Compound; Space group; Method; Volume [Å³/atom]; measured
CoPt2Te4; P-3m1; r²SCAN+rVV10; 23.1; -
RhSiSe3Cl; P3m1; r²SCAN+rVV10; 21.3; -
CrMoF7; C2221; r²SCAN+U+rVV10; 11.9; -
CaFeIn; Imma; DFT-r2SCAN; 23.2; -
PbTiSe3; Pnma; r²SCAN+rVV10; 24.6; -
SnWSe5; P1; r²SCAN+rVV10; 28.0; -
In6B; Pm; DFT-r2SCAN; 24.0; -
rock-salt RbI; -; DFT-r2SCAN; 50.6; volume 49.21 Å³/atom (diffraction)
TiNbF6; P-1; r²SCAN+U; 16.1; -
K4Ba4Ti3SnRu4O24; P-43m; DFT-r2SCAN; 12.5; -
Al2RuO5; P-3m1; DFT-r2SCAN; 11.8; -
YNiHfN3; R3m; DFT-r2SCAN; 13.9; -
Chevrel-phase SnMo6S8; -; r²SCAN+rVV10; 18.5; volume 18.43 Å³/atom (diffraction)
Mg3Ru2In5; R-3m; DFT-r2SCAN; 23.6; -
CuMnCrO4; Imma; r²SCAN+U; 10.3; -
HfMo2O5; Pm-3n; DFT-r2SCAN; 12.0; -